[DFT-LDA] GaAl3As3Sb in P3m1, (11-20) slab, 4.1 Å thick: ionization potential = 5.58 eV
[HSE06 hybrid DFT] Ti4FeRh in P4/mmm, (110) slab, 6.4 Å thick: computed band gap = 0.00 eV
[DFT-LDA] BaFeSi3, (100) film, about 8 Å thick (on the ordered crystal's own axes), with Cu for the outermost Fe: work function = 3.52 eV
[r2SCAN meta-GGA] Fe3Co4 in R-3m: lattice constant a = 4.000 Å, lattice constant c = 17.17 Å
[SG4] Au2CuSn3 in Cmcm, (010) surface, 11.2 Å film (remark: doubtful): work function = 4.17 eV
[r2SCAN+D3(BJ)] MgSc3Pt2 in Pmc21, neutral platinum on the magnesium site (Pt_Mg), 24-atom supercell, referenced to the pure elements: formation energy = -0.57 eV
[r2SCAN meta-GGA] NaCdAs in Pnma, (001) surface, 8.0 Å film: mean distance to the nearest neighbour = 2.745 Å, distance between the film's outermost nuclei = 6.909 Å, shortest distance between two atoms = 2.607 Å
[HSEsol] BaMg2AuSi in Fmm2: computed band gap = 0.00 eV
[r2SCAN meta-GGA] Ca2Ni in Pnma, (010) slab, 7.9 Å thick: work function = 2.76 eV
[HSE06 hybrid DFT] Sr5Ag2In in Fmmm, neutral In vacancy, 32-atom cell, from the pure elements (remark: doubtful: it includes the strain energy of another functional's geometry): formation energy = 1.63 eV
[r2SCAN meta-GGA] HfZrAg2 in P4mm, (110) slab, 7.3 Å thick: density of states within about 0.2 eV of the Fermi level = 0.836 states/eV per atom
[r2SCAN-L] PdAg3 in P63/mmc: density of states within about 0.2 eV of the Fermi level = 0.284 states/eV per atom
[DFT-LDA] Be2Ru in P63/mmc: density of states within about 0.4 eV of the Fermi level = 0.634 states/eV per atom
[GGA-PBEsol] Ga3AlP4 in I212121, lead-on-aluminum substitution (Pb_Al), substituted fraction x = 1/4: substitution energy = 2.56 eV
[r2SCAN+rVV10] Pb4SSe2Te in P4/mmm, (110) slab, 15.4 Å thick: ionization potential = 4.39 eV
[DFT-LDA] HfNiP in P63/mmc, (11-20) slab, 7.4 Å thick: computed band gap = 0.00 eV
[GGA-PBEsol] SrPb2Te3 in Immm: formation energy = -0.81 eV/atom
[PET-OMat-S (machine-learned potential)] Y3Ni2Zn in P4/mmm: volume = 20.4 Å³/atom
[r2SCAN meta-GGA] copper molybdate-III in P-1, hydrogen-on-oxygen substitution (H_O) (next to 1 Mo), substituted fraction x = 1/16 (remark: not the ground state): lattice constant a = 4.713 Å, lattice constant b = 4.825 Å, lattice constant c = 5.905 Å, mean distance from the doped site to its nearest neighbour = 1.807 Å, change in volume per atom = -0.360 %
[GGA-PBEsol] AuCu2Zn in Pmm2: bulk modulus = 153 GPa
[GGA-PBEsol] Ir4Rh in I4/m, (110) slab, 4.3 Å thick: computed band gap = 0.00 eV
[r2SCAN+rVV10] Mg5Sb in Cmmm, Mn substituting for Mg (site 2 of 3), 1 in 30 (remark: doubtful: it includes the strain energy of another functional's geometry): substitution energy = 0.25 eV
[HSE06 hybrid DFT] InGaN2 in P-4m2, neutral indium on the gallium site (In_Ga), supercell of 32 atoms: computed widest gap near the Fermi level = 1.328 eV, computed gap between filled and empty levels = 1.328 eV [measured: In0.5Ga0.5N (alloy, wurtzite, P63mc): band gap 1.75 eV (film, 295 K, optical absorption)]
[r2SCAN meta-GGA] HfZr2TiN4 in P-6m2: density of states within about 0.2 eV of the Fermi level = 0.285 states/eV per atom
[HSE06 hybrid DFT] LuBiO4 in C2/c: volume = 12.7 Å³/atom
[DFT-LDA] MgScNi in P4/mmm, neutral vacancy on the nickel sublattice (V_Ni), 24-atom supercell, referenced to the pure elements (remark: doubtful: it includes the strain energy of another functional's geometry): formation energy = 1.12 eV
[HSE06 hybrid DFT] Ni7Zn3 in C2/m, (110) slab, 10.3 Å thick: computed band gap = 0.00 eV
[r2SCAN meta-GGA] InGa5N3As3 in P3m1, carbon-on-nitrogen substitution (C_N) (site 1 of 3), substituted fraction x = 1/12 (remark: doubtful: the moment doesn't fit the electron count, so bands are partly filled on this k-mesh): net spin moment of the cell = 0.825 μB, largest spin moment on one atom = 0.086 μB
[r2SCAN meta-GGA] gadolinium pyrogermanate in P1, neutral vacancy on the gadolinium sublattice (V_Gd) (site 1 of 4), 44-atom supercell, referenced to the pure elements (remark: doubtful: it includes the strain energy of another functional's geometry): formation energy = 14.64 eV
[PBEsol+SOC] PuPd2Si2 in I4/mmm, (100) slab, 4.0 Å thick (remark: not the ground state): work function = 4.23 eV
[MS1] uranium nitride chloride in P4/nmm, (100) slab, 3.8 Å thick (remark: doubtful: it includes the strain energy of another functional's geometry): surface energy = 0.38 J/m2
[r2SCAN meta-GGA] MgAg2GeS4 in I-4, (100) slab, 14.1 Å thick: surface energy = 0.63 J/m2